{"compound": "hexagonal chromium gallium carbide", "space_group": "P6_3/mmc, hexagonal", "method": "PET-OMat, Reuss's bound at 300 K, on a structure that the potential relaxed and DFT didn't", "B0 [GPa]": 146, "observed": "bulk modulus = 188 GPa (powder, synchrotron XRD in a diamond anvil cell to 50 GPa)"}